When rock-salt lanthanum monosulfide (-1% biaxial strain in the (001) plane) is calculated with PET-OMat-S (machine-learned potential), the V/N is 25.0 Å^3/atom. When unstrained LaS (Fm-3m) is measured, the volume is 25.08 Å³/atom (diffraction). We ran SevenNet-l3i5 (machine-learned potential) on W2GeSi3 (Pm) and found that its lowest zone-centre optic mode frequency (negative when imaginary) is 65.72 cm^-1. When GaIn2N2As (P3m1) (-2% uniaxial strain along [0001]) is calculated with DFT (r2SCAN), the computed band-gap energy is 0.00 eV. When h-boron nitride (-1.6% uniaxial strain along [11-20]) is calculated with rev-vdW-DF2, the V/N is 8.8 Å^3/atom. In the lab, unstrained BN (P63/mmc) shows a volume of 9.04 Å³/atom (diffraction). We ran MACE-MPA-0 (machine-learned potential) on SrBe3O4 (P-62c) and found that its V/N is 10.4 Å^3/atom. When it is measured, the volume is 10.21 Å³/atom (diffraction). When NiCo2Fe3 (P4/mmm) is calculated with DFT (LDA), the average DOS within approximately ±0.2 eV of the Fermi level is 1.091 states/eV per atom, the spin polarization P close to the Fermi level is -74.59 % and the maximum atom-resolved spin moment is 2.704 μ_B. When Ga3Sc4N7 (Cm) (on the lattice of Sc4In3N7) is calculated with DFT (PBEsol), the computed band-gap energy is 1.27 eV. We ran PET-MAD-S 1.6 (machine-learned potential) on Al4Sr (I4/mmm) (+1.5% uniaxial strain along [001]) and found that its lowest zone-centre optic mode frequency (negative when imaginary) is 98.88 cm^-1. We ran DFT (PBEsol) on In2Ba3O6 (I4/mmm) (-2.4% biaxial strain in the (100) plane) (remark: doubtful) and found that its harmonic mean of the directional hole effective masses is 0.957 m_0. We ran PBE+D3 on wurtzite InP (P63mc) (-3% biaxial strain in the (11-20) plane) and found that its m_e* is 0.07 m_0. In the lab, InP (P63mc) shows an electron mass of 0.078 m_e (nanostructure, along c, magneto-photoluminescence up to 29 T). We ran DFT (PBEsol) on InCaRbP2 (P-4m2) and found that its lattice parameter a is 4.621 Å, its lattice parameter c is 7.791 Å, its density is 3.018 g/cm^3, its mean nearest-neighbour distance is 2.855 Å, its minimum first-shell distance around P is 2.727 Å and its longest P–neighbour distance in the first coordination sphere is 2.727 Å. When an isolated sheet of lead monoxide (+2.4% uniaxial strain in its plane, at right angles to a shortest lattice vector) is calculated with HSE03, the electron affinity is 1.78 eV. We ran DFT (PBE) on HfGe2SiO8 (P3) (+2.4% biaxial strain in the (0001) plane) and found that its V/N is 20.7 Å^3/atom. We ran PET-MAD-S 1.6 (machine-learned potential) on ZrNiAl (P-62m) (-4.5% biaxial strain in the (0001) plane) and found that its V/N is 15.8 Å^3/atom. When zinc-blende BP (F-43m) (-3% uniaxial strain along [110]) is calculated with PBE+D3(BJ) (remark: without LO-TO splitting), the maximum zone-center phonon frequency (no LO-TO splitting) is 860 cm^-1. In experiments on unstrained BP (zinc blende, F-43m), the highest zone-centre phonon is 794 cm⁻¹ (300 K, Raman scattering). We ran DFT (PBE) on La3C2I (P-3m1) and found that its lowest zone-centre optic mode frequency (negative when imaginary) is -163.7 cm^-1. We ran TPSS on TiZrBa2O6 (Amm2) (remark: doubtful: it includes the strain energy of another functional's geometry) and found that its formation energy is -3.24 eV per atom. When TiGeSiO6 (P2) (-3% uniaxial strain along [010], other dimensions held) is calculated with DFT (r2SCAN) (remark: doubtful), the harmonic mean of the directional hole effective masses is 2.715 m_0 and the ΔE vs. the undeformed cell is 7.378 meV atom⁻¹. When lead hafnate (Pm-3m) (on the lattice of PbTiO3) is calculated with DFT (PBEsol), the computed smallest direct gap is 2.372 eV. As measured, unstrained PbHfO3 (perovskite, Pbam) has a band gap of 3.4 eV (optical measurement). When MoW3O12 (P4) (-0.75% biaxial strain in the (001) plane) is calculated with MACE-MPA-0 (machine-learned potential), the V/N is 14.2 Å^3/atom. We ran SevenNet-0 (machine-learned potential) on GaIn2AlO6 (R3) and found that its single-crystal elastic constant C44 is 61.65 GPa, its VRH Poisson's ratio is 0.328, its longitudinal sound speed in the polycrystalline material is 6.550 km/s, its transverse acoustic velocity v_T in polycrystalline form is 3.315 km/s and its θ_D^el is 493.6 K. We ran DFT (PBEsol) on Hf3CN2 (P21/m) (-1% biaxial strain in the (001) plane) and found that its average DOS within approximately ±0.4 eV of the Fermi level is 0.252 states/eV per atom, its ΔE vs. the undeformed cell is 4.060 meV atom⁻¹ and its mean in-plane normal stress in the tension-positive convention is -5.521 GPa. We ran r2SCAN+rVV10 on wurtzite SiGe (P63mc) and found that its relative total energy (Imm2 phase taken as zero) is 18.55 meV atom⁻¹. When C (Fd-3m) is calculated with r2SCAN+rVV10, the computed smallest direct gap is 5.846 eV. Measurements on C (Fd-3m) find a smallest direct gap of 7.3 eV (diamond).